orthorhombic strontium scandium silver sulfide SrScAgS3 (space group Cmcm, #63) was studied in evGW@r2SCAN, where its calculated band-gap energy equals 3.28 eV.

Within evGW@r2SCAN, CsSnBr3 (space group R-3c) is found to have a calculated band-gap energy of 1.69 eV.

Within PBEsol, monoclinic Ni2Ge3O8 (space group C2/m, #12) (remark: doubtful: two programs disagree under PBEsol) is found to have a calculated band-gap energy of 0.66 eV.

monoclinic Hg3BiClI2 (space group Pm, #6) was studied in r2SCAN, where its calculated band-gap energy equals 0.00 eV.

Within LAK, monoclinic Sr2HgO2Cl2 (space group C2/m, #12) (+0.5% biaxial strain in the (001) plane) is found to have a calculated band-gap energy of 4.02 eV.

Within PBEsol+SOC, Eu2Rh4AsP3 (space group Amm2) is found to have a calculated band-gap energy of 0.00 eV.

Ba2Cu2HfSe3S2 (space group C2/m) was studied in mBJ, where its calculated band-gap energy equals 0.58 eV.

tetragonal cadmium sulfide CdS (space group I4/m, #87) was studied in CAM-B3LYP, where its calculated band-gap energy equals 4.83 eV. When CdS (wurtzite, P63mc) is measured, the band gap is 2.45 eV.

anticotunnite Li2O (+1.2% biaxial strain in the (001) plane) was studied in HSE06, where its calculated band-gap energy equals 7.38 eV. Experimentally, unstrained Li2O (Fm-3m) has a band gap of 8.0 eV.

InAl3PAs3 (space group Pmm2) (at 2 GPa) was studied in HSE06, where its calculated band-gap energy equals 1.90 eV.

YTiAl (space group P4/nmm) was studied in HSE06, where its calculated band-gap energy equals 0.00 eV.

Within LDA, orthorhombic Cl3F (space group Cmc21, #36) (at 6 GPa) is found to have a calculated band-gap energy of 1.34 eV.

Within PBEsol, tetragonal RhCu7 intermetallic (space group P4/mmm, #123) is found to have a calculated band-gap energy of 0.00 eV.

hexagonal yttrium silicide YSi2 (space group P6/mmm, #191) (+2.4% shear strain between [0001] and [1-100]) was studied in HSE06, where its calculated band-gap energy equals 0.00 eV. When unstrained YSi2 (phase not stated) is measured, the band gap is 0 eV (metallic, no gap).

Pb5Se3Te2 (space group Immm) was studied in r2SCAN, where its calculated band-gap energy equals 0.65 eV.

Within PBEsol+DMFT, W2Mo (space group Cmmm) is found to have a calculated band-gap energy of 0.00 eV.